RhAl$_3$ (space group #221), Ni atom occupying a Rh lattice site, substituted fraction x = 1/8 by PBEsol → lattice parameter a 3.840 Å, avg. dopant–NN distance (12 neighbors) 2.696 Å, volumetric strain based on volume per atom -0.250 %
InGaN$_2$ (space group #122) by r2SCAN → lattice parameter a 4.777 Å, unit-cell edge length c 9.378 Å
TiMoTe4 (space group P-6m2), under +1.5% of biaxial strain in the (0001) plane by rev-vdW-DF2 → lattice parameter a 3.691 Å, unit-cell edge length c 13.64 Å
Fe$_2$Ni (space group #164) by LDA → lattice parameter a 3.900 Å, unit-cell edge length c 2.373 Å, mass per unit volume 9.051 g cm⁻³, mean nearest-neighbour distance 2.355 Å, closest atom–atom distance 2.345 Å
MgCdZnO$_3$ (space group #156), La atom occupying a Mg lattice site, substituted fraction x = 1/4 by PBE → lattice parameter a 3.434 Å, unit-cell edge length c 8.522 Å, avg. dopant–NN distance (4 neighbors) 2.278 Å, volumetric strain based on volume per atom 5.372 %
Hf$_3$P$_2$ (space group #62) by PBEsol → lattice parameter a 10.09 Å, b-axis lattice constant 3.554 Å, unit-cell edge length c 9.759 Å, mass per unit volume 11.35 g cm⁻³, mean nearest-neighbour distance 2.597 Å, closest atom–atom distance 2.576 Å [measured: a = 10.128, b = 3.571, c = 9.868 Å (293 K, diffraction, on the paper's own axes), density 11.1 g/cm³ (X-ray)]
Hf2SSeTe2 (space group Cm), P substituting for S (site 2 of 2), 1 in 4 by PBE+D3(BJ) → lattice parameter a 26.26 Å, b-axis lattice constant 3.754 Å, unit-cell edge length c 6.519 Å, avg. dopant–NN distance (3 neighbors) 2.516 Å, volumetric strain based on volume per atom -0.402 %
Y2ScGaN4 (space group R3m), Pb substituting for Ga, 1 in 4 by PBEsol → lattice parameter a 3.300 Å, unit-cell edge length c 31.91 Å, avg. dopant–NN distance (6 neighbors) 2.316 Å, volumetric strain based on volume per atom 2.287 %
Ni$_2$Cu$_3$ (space group #166) by PBE → lattice parameter a 2.523 Å, unit-cell edge length c 31.09 Å, mass per unit volume 8.953 g cm⁻³, mean nearest-neighbour distance 2.523 Å, closest atom–atom distance 2.523 Å
spinel sodium wolframate by PBEsol → lattice parameter a 9.110 Å [measured: a = 9.108 Å (spinel)]
tin(II) selenide (space group #139), Al atom occupying a Sn lattice site, +0.75% equibiaxial strain parallel to (001), Al doping level 12.5% by rev-vdW-DF2 → lattice parameter a 4.293 Å, unit-cell edge length c 5.947 Å, avg. dopant–NN distance (6 neighbors) 2.885 Å, volumetric strain based on volume per atom -1.204 %
alpha-elemental gadolinium by PBEsol → lattice parameter a 3.562 Å, unit-cell edge length c 5.701 Å, mass per unit volume 8.335 g cm⁻³, mean nearest-neighbour distance 3.515 Å, closest atom–atom distance 3.515 Å [measured: a = 3.631, c = 5.777 Å (hcp, 293 K), density 7.87 g/cm³ (298 K, X-ray density)]